Computed values

| Compound | Space group | Case | Method | Volume [Å³ per atom] | measured |
|---|---|---|---|---|---|
| Os4GeSi3 | R3 | -1.5% biaxial strain in the (11-20) plane | GGA-PBEsol | 13.4 | - |
| ordered Nb0.5Ta0.5O2 | #31 | - | r²SCAN | 11.8 | - |
| ordered GaSe0.5S0.5 | #186 | biaxially strained by -1.5% in the (0001) plane | PET-MAD-S 1.6+D3(BJ) (machine-learned potential) | 22.4 | - |
| CoNiSi2 | Pmc21 | -0.8% biaxial strain in the (001) plane | GGA-PBEsol | 11.5 | - |
| FeK2RbO3 | #12 | - | PBE+U | 19.6 | - |
| Ge2HfZrO6 | P4mm | - | r²SCAN | 13.8 | - |
| Cu2La | #191 | - | GGA-PBEsol | 19.8 | volume = 20.81 Å³/atom (diffraction) |
| RuNb | #123 | - | PW91 | 16.1 | volume = 15.88 Å³/atom (diffraction) |
| Co | Fm-3m | - | r²SCAN | 10.8 | volume = 11.13 Å³/atom (diffraction) |
| ordered Mg0.5Cd0.25Zn0.25O | #6 | biaxially strained by -1% in the (001) plane | GGA-PBEsol | 12.8 | - |
| CaCu5-type SrCu5 | P6/mmm | +3% biaxial strain in the (0001) plane | GGA-PBE | 16.9 | unstrained SrCu5 (P6/mmm): volume = 16.21 Å³/atom (diffraction) |
| KI | Pm-3m | - | r²SCAN | 39.5 | KI (Fm-3m): volume = 44.09 Å³/atom (diffraction) |
| Al2MgCGe | #156 | pressure: 3 GPa | PET-OMat-S (machine-learned potential) | 15.1 | - |
| Nb2SnC MAX phase | P63/mmc | - | r²SCAN | 15.9 | - |
| WSi | Cmmm | - | r²SCAN | 14.3 | - |
| PtMoS2Te2 | P3m1 | - | r²SCAN+rVV10 | 21.6 | - |
| bcc iron | #229 | - | GGA-PBEsol | 11.0 | volume = 11.64 Å³/atom (10 K, diffraction) |
| In4GaAs2Bi3 | #119 | - | SevenNet-0 (machine-learned potential) | 34.1 | - |
| tau-boride Co21Ti2B6 | - | - | SevenNet-0 (machine-learned potential) | 9.9 | - |
| CuInO | #95 | pressure: 6 GPa | r²SCAN | 16.6 | - |
| Zr2HfCN2 | #156 | - | GGA-PBEsol | 12.0 | - |
| TaBiS2Se2 | #8 | - | PBE+D3(BJ) | 24.0 | - |
| hcp Ru | P63/mmc | +1.5% biaxial strain in the (10-10) plane | PET-OMAD-S (machine-learned potential) | 13.6 | unstrained Ru (P63/mmc): volume = 13.55 Å³/atom (diffraction) |
| ReMoS4 | #160 | pressure: 3 GPa | optB88-vdW | 17.4 | - |